Compound  Space group  Case  Functional  Remark  Result  lab value
Rb3TaO8  No. 121  -  vdW-DF-cx  -  cell volume per atom 17 Å³/atom  volume 16.76 Å³/atom (diffraction)
BeNi  No. 221  +1.6% biaxial strain in the (001) plane  PBE  -  cell volume per atom 9 Å³/atom  -
CdSc2O4  No. 227  -  LAK  doubtful  harmonic mean of the directional hole effective masses 0.996 m_0  -
Fe12Pt3Pd  No. 139  -  EAM (force field)  -  Voigt–Reuss–Hill shear modulus 40.04 GPa; Young's modulus (Voigt–Reuss–Hill average) 110.4 GPa; elastic modulus C11 240.3 GPa; elastic modulus C12 74.31 GPa; elastic modulus C13 144.0 GPa; elastic modulus C33 162.7 GPa  -
TaCu  No. 194  -  PBE  -  E_f 0.6 eV/atom  -
CuAu-ordered GaAlN2  -  -  vdW-DF  -  cell volume per atom 12 Å³/atom  -
IrNi7Si8  No. 8  at 2 GPa  PBEsol  -  computed E_gap 0.0 eV  -
P  -  two-dimensional (2D) nanosheet  MS2  -  electron affinity (EA) 3.9 eV  -
Ag2InGaS4  No. 82  -  HSE06@PBE  -  computed E_gap 1.7 eV  -
BiSbTe3  No. 11  -  PBE+D3(BJ)  -  cell volume per atom 33 Å³/atom  -
Sn2SSe3  No. 5  -  MACE-MPA-0 (machine-learned potential)  -  cell volume per atom 32 Å³/atom  -
HfTiO4  R-3m  at 20 GPa  PBEsol  -  CBM effective mass 0.85 m_0  -
Cd3In  No. 71  -  PBEsol+D3(BJ)  -  electronic density of states near the Fermi level (within about 0.2 eV) 0.294 states/eV per atom; mean Fermi speed 12.97 10⁵ m/s  -
Al2NP  No. 115  -  r2SCAN+SOC  -  electronic density of states near the Fermi level (within about 0.2 eV) 0.057 states/eV per atom  -
InAlN2  No. 187  -  PET-OMAD-S (machine-learned potential)  -  cell volume per atom 13 Å³/atom  -
anti-K2NiF4-type Ca4P2O  -  +1.12% shear strain between [001] and [110]  PBEsol  -  average nearest-neighbor distance 2.507 Å; minimum first-shell distance around Ca 2.229 Å; maximum first-shell bond length around calcium 2.845 Å  -
In5P2As3  No. 44  +2% biaxial strain in the (010) plane, other dimensions held  PET-MAD-S 1.6 (machine-learned potential)  without LO-TO splitting  highest-frequency Γ mode without LO–TO splitting 301 1/cm  -
normal spinel Zn2SnO4  -  -  PBE  -  computed minimum direct energy gap 0.432 eV  -
Nb2Se3  No. 11  +2.4% uniaxial strain along [100]  PBE  -  electronic density of states near the Fermi level (within about 0.2 eV) 0.478 states/eV per atom; strain energy 2.672 meV per atom; uniaxial stress (tension positive) 1.641 GPa  -
AlTaO4  No. 36  +2.25% shear strain between [001] and [010]  r2SCAN  doubtful  harmonic mean of the directional hole effective masses 1.317 m_0  -
Mg2GeSnO6  No. 9  -  HSE06  -  computed E_gap 3.8 eV  -
SrAuAs  No. 194  -  PET-OMat-S (machine-learned potential)  without LO-TO splitting  highest-frequency Γ mode without LO–TO splitting 150 1/cm  -
Zn2SeTe  No. 6  Pm order with 44% unlike pairs  PET-OMat-S (machine-learned potential)  -  cell volume per atom 27 Å³/atom  -
Ti3Ga  Fm-3m  -  PBEsol  -  electronic density of states near the Fermi level (within about 0.2 eV) 1.232 states/eV per atom; mean Fermi speed 2.063 10⁵ m/s; near-E_F spin polarization 0.54 %; Voigt–Reuss–Hill shear modulus 35.42 GPa; Young's modulus (Voigt–Reuss–Hill average) 96.98 GPa; max. atomic spin moment m_s 0.661 Bohr magnetons  -
KLiNb2O6  No. 155  -  SevenNet-l3i5 (machine-learned potential)  -  lowest ω_opt(Γ) (< 0 if imaginary) -213.4 1/cm  -
PtNiGeSi  P21  -  LDA  -  electronic density of states near the Fermi level (within about 0.2 eV) 0.402 states/eV per atom  -
SnGeTe2  No. 12  +1.5% biaxial strain in the (100) plane  HSE06@PBE  -  computed minimum direct energy gap 0.538 eV  -
Nb3VO8  No. 65  +2.4% uniaxial strain along [001]  LAK  -  magnetic moment per atom 0.2 Bohr magnetons per atom  -
V4TaC5  No. 139  -  MACE-MPA-0 (machine-learned potential)  -  cell volume per atom 10 Å³/atom  -
GeSi4  No. 160  -  r2SCAN  -  computed E_gap 0.7 eV  Si0.8Ge0.2 (alloy, amorphous): optical gap 1.62 eV (film, hydrogenated (a-Si1-xGex:H), glow discharge)
Sb2SeTe2  -  two-dimensional (2D) nanosheet  HSE06  doubtful  ionization potential 5.1 eV  -
Si2GeO6  No. 21  -1.6% biaxial strain in the (001) plane  rigid-ion Morse (force field)  -  cell volume per atom 15 Å³/atom  -